| Formula | Space group | System | Functional | Result | measured |
|---|---|---|---|---|---|
| Ag2GaAlS4 | Ama2, orthorhombic | - | SevenNet-l3i5+D3(BJ) (machine-learned potential) | volume 21.3 Å³/atom | - |
| face-centered cubic palladium | - | - | PBE | density ρ 11.49 g cm⁻³; mean NN distance 2.791 Å; unit-cell parameter a 3.947 Å; Pd-site bond length averaged over the 12 nearest neighbours 2.791 Å | density 12.02 g/cm³ (wrought metal), a = 3.89 Å (fcc, 298 K) |
| Sc2InAlN4 | C2/m, monoclinic | - | PET-OMat-S (machine-learned potential) | formation energy from the elements -1.13 eV per atom | - |
| MnNiCl2I2 | Cm, monoclinic | - | rev-vdW-DF2 | magnetic moment per atom 1.15 μ_B/atom | - |
| Ga3AsSb2 | Imm2, orthorhombic | - | PBEsol | formation energy from the elements -0.17 eV per atom | - |
| KGdCo2O6 | P4/mmm | - | PBEsol | magnetic moment per atom 1.12 μ_B/atom | - |
| GaBP2 | Ima2, orthorhombic | - | PBEsol | hole effective mass (harmonic mean over directions) 0.267 m0; polycrystalline shear modulus in the Voigt-Reuss-Hill approximation 79.79 GPa; Hill Young's modulus E_H 193.9 GPa | - |
| TaVTe8 | P422 | - | PBE | volume 29.8 Å³/atom | - |
| Cs2RbBiF6 | Fm-3m | - | PET-MAD-S 1.6 (machine-learned potential) | volume 23.5 Å³/atom | volume 22.96 Å³/atom (diffraction) |
| WSnC2 | P3m1 | - | PBEsol | density ρ 9.540 g cm⁻³; mean NN distance 2.072 Å; unit-cell parameter a 3.425 Å; lattice constant c 16.79 Å; Sn-site bond length averaged over the 4 nearest neighbours 2.161 Å | - |
| HfCoNiSi2 | I-4m2, tetragonal | biaxially strained by +1.2% in the (110) plane | PBEsol | density of states within about 0.2 eV of the Fermi energy 0.697 states/eV per atom; spin polarisation in the vicinity of the Fermi level 5.40 %; maximum atom-resolved spin moment 0.281 μ_B; strain-induced change in total energy 4.107 meV per atom; average in-plane stress (tensile positive) 4.182 GPa | - |
| Ba2TiRuO6 | P4/mmm | at 2 GPa | PBE | volume 13.0 Å³/atom | - |
| LiNbS3 | R3c, rhombohedral | - | MACE-MPA-0+D3(BJ) (machine-learned potential) | formation energy from the elements -1.00 eV per atom | - |
| tantalum carbide | P6_3/mmc, hexagonal | atoms initially in the NiAs-type arrangement | MACE-MPA-0 (machine-learned potential) | polycrystalline shear modulus in the Voigt-Reuss-Hill approximation 162.2 GPa; Hill Young's modulus E_H 422.0 GPa; total energy with respect to the NaCl-type structure 289.6 meV per atom | TaC (Fm-3m): shear modulus 216 GPa (room-temperature experiment of Brown et al. 1966), Young's modulus 560 GPa |
| BaInNH2 | P-6m2 | - | rev-vdW-DF2 | formation energy from the elements 0.14 eV per atom | - |
| 2H-WSe2 | P63/mmc | - | PBE0 | theoretical E_gap 2.02 eV | band gap 1.2 eV (n-type) |